DFT results

At the r2SCAN level, NbNi$_{4}$Be$_{2}$Si$_{2}$ (space group #139) shows a density of 6.77 g/cm³, an energy above competing phases of 81 meV/atom, a cohesive energy of 5.17 eV/atom and a states at Fermi level of 0.36 per eV per atom. At the r2SCAN+rVV10 level, BiGeTaO$_{6}$ (space group #113) shows a formation energy of -2.1 eV/atom. According to r2SCAN, Sr$_{2}$CuNiO$_{4}$ (space group #132) has a volume of 13 Å³/atom. At the constrained RPA (on PBEsol's bands without spin) level, lithium cuprate (space group #71) shows a repulsion U in the frontier d bands by constrained RPA of 3.5 eV, a ratio U/W of the frontier d bands by constrained RPA of 3.12 and a ratio of the cost of moving an electron between two ions to its orbitals' spread by hopping of 4.29. At the r2SCAN+U+rVV10 level, LiMnGe2O6 (space group Pmna) shows a largest atomic moment of 3.28 μB, a magnetisation of 0.00 T and a lead of parallel spins over the best other order of -1.6 meV per magnetic atom. At the r2SCAN level, Co$_{2}$Si$_{3}$ (space group #164) shows a formation energy of -0.4 eV/atom. At the r2SCAN level, NaGe$_{2}$N$_{3}$ (space group #8) shows a formation energy of -0.3 eV/atom. In experiments on ThAl3 (P63/mmc), the formation enthalpy is -26.7 kcal/mol (298 K). According to r2SCAN, ThAl$_{3}$ (space group #139) has a formation energy of -0.1 eV/atom. At the PBE level, Cs$_{3}$Ba$_{2}$As$_{2}$I (space group #129) shows a formation energy of -0.9 eV/atom. According to r2SCAN, LaBiAl$_{2}$O$_{6}$ (space group #7) has a density of 7.54 g/cm³, an energy above competing phases of 37 meV/atom and a cohesive energy of 5.97 eV/atom. In the lab, TiOBr (Pmmn) shows a band gap of 1.65 eV. According to r2SCAN, titanium oxybromide (space group #59) has a theoretical least direct gap of 0.37 eV. At the r2SCAN+rVV10 level, NaLi$_{2}$Zn$_{3}$P$_{3}$ (space group #160) shows a formation energy of -0.5 eV/atom. At the HSE06 level, CuHgSeI (space group Pna21) shows a theoretical band gap of 1.6 eV. According to r2SCAN, FeIBr$_{2}$ (space group #15) has a net magnetic moment of 0.0 μB/atom. At the HSE06 level, Ca2Mo3O8 (space group R3m) shows a theoretical least direct gap of 2.20 eV. At the r2SCAN level, La3TaBi2As3 (space group P63/mcm) shows a net magnetic moment of 0.0 μB/atom. According to r2SCAN+U, vanadyl molybdate (space group #85) has a formation energy of -2.2 eV/atom. As measured, NiCuSb2 (P-3m1) has a volume of 18.26 Å³/atom (diffraction). At the r2SCAN level, NiCuSb$_{2}$ (space group #164) shows a volume of 18 Å³/atom. According to r2SCAN, K3VO4 (space group I-42m) has a density of 2.40 g/cm³, an energy above competing phases of 71 meV/atom and a cohesive energy of 4.62 eV/atom. At the HSE06 level, SrCaAg$_{2}$P$_{2}$ (space group #164) shows a theoretical least direct gap of 0.87 eV, a density of 5.06 g/cm³ and an energy above competing phases of 15 meV/atom. In the lab, WCoB (Pnma) shows a volume of 10.20 Å³/atom (diffraction). At the r2SCAN+rVV10 level, WCoB (space group #62) shows a volume of 10 Å³/atom. At the r2SCAN level, HfFe5 (space group R-3m) shows a density of 9.44 g/cm³, an energy above competing phases of 41 meV/atom, a cohesive energy of 5.04 eV/atom and a states at Fermi level of 0.46 per eV per atom. According to r2SCAN+rVV10, Nb$_{4}$O$_{5}$Cl$_{8}$ (space group #3) has a density of 3.24 g/cm³ and a cohesive energy of 5.21 eV/atom. According to HSE06, BaGaH4 (space group C2/m) has a volume of 15 Å³/atom.